Simulation summary

- trigonal La5YO9 (P3m1), +2.4% biaxial strain in the (0001) plane: GGA-PBE (0001) out-of-plane strain -2.892 %
- trigonal InAlN2 (P3m1): DFT-LDA computed VBM–CBM gap 0.74 eV; vs experiment: Al0.5In0.5N (alloy, wurtzite, P63mc): optical gap = 2.56 eV (film, sputtered on sapphire, degenerate n-type 10^20-10^21 cm-3, Burstein-Moss shifted)
- orthorhombic PdCoB (Fmmm): GGA-PBE magnetic moment per atom 0.35 μB per atom
- monoclinic CoMg3O4 (Pm): HSE06 hybrid DFT computed VBM–CBM gap 3.27 eV
- tetragonal InRuSn4 (I4/mcm): GGA-PBEsol (remark: doubtful: it includes the strain energy of another functional's geometry) E_f -0.06 eV atom⁻¹
- monoclinic Pt2Pd2GeSi3 (Pm), -1.6% biaxial strain in the (001) plane: GGA-PBEsol volume per atom 14.8 Å³/atom
- Ca2F3Cl (R3m), at 2 GPa: GGA-PBE lattice parameter along the a axis 3.866 Å, lattice parameter c 23.34 Å, crystallographic density Dx 2.846 g/cm³, mean NN distance 2.367 Å
- GeSc4Te7 (P-3m1), +0.8% biaxial strain in the (0001) plane: LDA (VWN) computed VBM–CBM gap 0.40 eV
- tetragonal ZrS2 (I4_1/amd): r2SCAN meta-GGA volume per atom 24.1 Å³/atom
- Cd2Os2O7 (Fd-3m), -3% uniaxial strain along [111]: r2SCAN meta-GGA density of states N(E) averaged over approximately EF ± 0.4 eV 0.544 states/eV per atom, energy relative to the unstrained structure 8.905 meV per atom, σ_uniaxial (tensile > 0) -7.610 GPa
- orthorhombic CoAg3 (Pmm2): GGA-PBEsol E_f 0.33 eV atom⁻¹
- ε-TiH2: GGA-PBEsol K0 151 GPa; vs experiment: bulk modulus = 142 GPa (powder, synchrotron X-ray diffraction to 90 GPa)
- orthorhombic NbOS (Cmmm): SevenNet-0 (machine-learned potential) K0 166 GPa
- cubic ScAl3N4 (Pm-3m), at 4 GPa: PW91 total (electronic + ionic) dielectric constant 35.2; vs experiment: Al0.75Sc0.25N (wurtzite, P63mc): static permittivity = 12.5 (film, along c, impedance spectroscopy)
- trigonal SnSi5C6 (P3m1), +4.5% uniaxial strain along [0001]: GGA-PBEsol volume per atom 11.6 Å³/atom
- 6H-SiC (P63mc), -1% biaxial strain in the (10-10) plane: GGA-PBE average electron effective mass 0.49 m₀; vs experiment: unstrained SiC (6H, P63mc): electron mass = 0.69 m_e
- orthorhombic SbB2N3 (Fmm2): r2SCAN+rVV10 (remark: doubtful) density of states N(E) averaged over approximately EF ± 0.2 eV 0.125 states/eV per atom
- rhombohedral Al2AsP (R3m): GGA-PBEsol direction-averaged hole mass mh (harmonic mean) 0.278 m₀, G_VRH 42.51 GPa, Hill Young's modulus EH 108.2 GPa, C11 144.3 GPa, C12 51.19 GPa
- Ni3Si (Pm-3m), +2% biaxial strain in the (001) plane, other dimensions held: AM05 computed VBM–CBM gap 0.00 eV; vs experiment: unstrained Ni3Si (Pm-3m): band gap = 0 eV (metallic, no gap)
- rhombohedral PtAuIn4 (R-3m), +2.25% biaxial strain in the (0001) plane: GGA-PBEsol density of states N(E) averaged over approximately EF ± 0.2 eV 0.368 states/eV per atom, energy relative to the unstrained structure 7.835 meV per atom, average in-plane stress (tensile positive) 2.651 GPa
- rhombohedral ScBi2FeO6 (R3), +2% biaxial strain in the (0001) plane, other dimensions held: PBE+U (remark: doubtful) average electron effective mass 4.00 m₀
- 1T-TiSe2: DFT-LDA (remark: doubtful: it includes the strain energy of another functional's geometry) E_f -1.16 eV atom⁻¹
- trigonal RhCo4Ni (P3m1), at 4 GPa: GGA-PBEsol computed VBM–CBM gap 0.00 eV
- MoWFe2Ga4Ge4 (I-42m): GGA-PBEsol magnetic moment per atom 0.39 μB per atom
- hexagonal CaPt5 (P6/mmm): GGA-PBE crystallographic density Dx 15.16 g/cm³, mean NN distance 2.766 Å, lattice parameter along the a axis 5.385 Å, lattice parameter c 4.428 Å, mean first-shell distance ⟨R⟩ for the Pt site 2.701 Å; vs experiment: a = 5.322, c = 4.368 Å
- monoclinic AgBiO2 (P2_1/m): SevenNet-l3i5+D3(BJ) (machine-learned potential) ΔE relative to P4mm -169.5 meV per atom
- PdNiGeSi (Pm), +3% biaxial strain in the (001) plane: GGA-PBE volume per atom 15.0 Å³/atom
- monoclinic SnGe3 (Cm): GGA-PBEsol lattice parameter along the a axis 21.66 Å, b 4.153 Å, lattice parameter c 6.844 Å, crystallographic density Dx 5.448 g/cm³, mean NN distance 2.502 Å, conventional unit cell angle β 90.03 °
- monoclinic Pd2Au3In2Sb3 (P2/m): GGA-PBE (remark: doubtful: it includes the strain energy of another functional's geometry) E_f -0.06 eV atom⁻¹
- cubic ScCd2SbO6 (Fm-3m): GGA-PBEsol (remark: doubtful) density of states N(E) averaged over approximately EF ± 0.2 eV 0.035 states/eV per atom
- cubic BaTaO3 (Pm-3m): GGA-PBEsol density of states N(E) averaged over approximately EF ± 0.2 eV 0.228 states/eV per atom
- orthorhombic Ti4CN3 (Cmmm), -1% biaxial strain in the (100) plane: GGA-PBE maximum first-shell bond length around carbon 2.118 Å, (100) out-of-plane strain 0.570 %